Q: What does PET-OMAD-S (machine-learned potential) give for cubic Ag₈B₃C in Pm-3m?
A: The V/N is 14.1 Å^3/atom.

Q: What does PBEsol give for B4PAsSb2 in Amm2?
A: The V/N is 15.1 Å^3/atom.

Task: estimate the AM05 result for Fr2KScBr2Cl4 in I4/mmm.
Answer: V/N 35.6 Å^3/atom

Q: What does PET-OMat-S (machine-learned potential) give for BaAg2GeSSe3 in P1 (+2% uniaxial strain along [100])?
A: The V/N is 27.5 Å^3/atom.

Task: estimate the PET-OMAD-S (machine-learned potential) result for rhombohedral Ca₂PBr in R-3m.
Answer: V/N 26.1 Å^3/atom

Q: What does r²SCAN give for rutile SnO2 in P42/mnm (+2.4% biaxial strain in the (110) plane)?
A: The V/N is 12.6 Å^3/atom.
Experiment gives unstrained SnO2 (P42/mnm) a volume of 11.92 Å³/atom (diffraction).

Q: What does PET-OMAD-S (machine-learned potential) give for trigonal Hg₆S₃SeTe₂ in P3m1?
A: The V/N is 28.8 Å^3/atom.

Q: What does SevenNet-0 (machine-learned potential) give for rhombohedral Rb₂FCl in R-3m?
A: The V/N is 30.1 Å^3/atom.

Task: estimate the PBEsol result for tetragonal intermetallic Ni₂PdSn in P4/mmm.
Answer: V/N 13.6 Å^3/atom

Task: estimate the r²SCAN result for tetragonal scandium titanium germanide (ScTiGe) in P4/nmm.
Answer: V/N 18.5 Å^3/atom

Q: What does r²SCAN give for trigonal cesium zinc indium chloride (CsZnInCl₆) in P312?
A: The V/N is 32.0 Å^3/atom.

Q: What does PBEsol give for Cs2Sb2STe2Se in P1?
A: The V/N is 40.6 Å^3/atom.